GaS (gallium(II) sulfide) (No. 166), nanosheet, 2 layers by r²SCAN+rVV10 → ionization energy 6.13 eV; vs lab value: GaS (P63/mmc): ionisation energy 6.5 eV (ultraviolet photoemission in ultrahigh vacuum)
TiWAl6 (No. 12), Cd_Al (next to 8 Al, 2 Ti and 2 W), 1 in 18 by LAK → density of states within about 0.4 eV of the Fermi level 0.245 states/eV per atom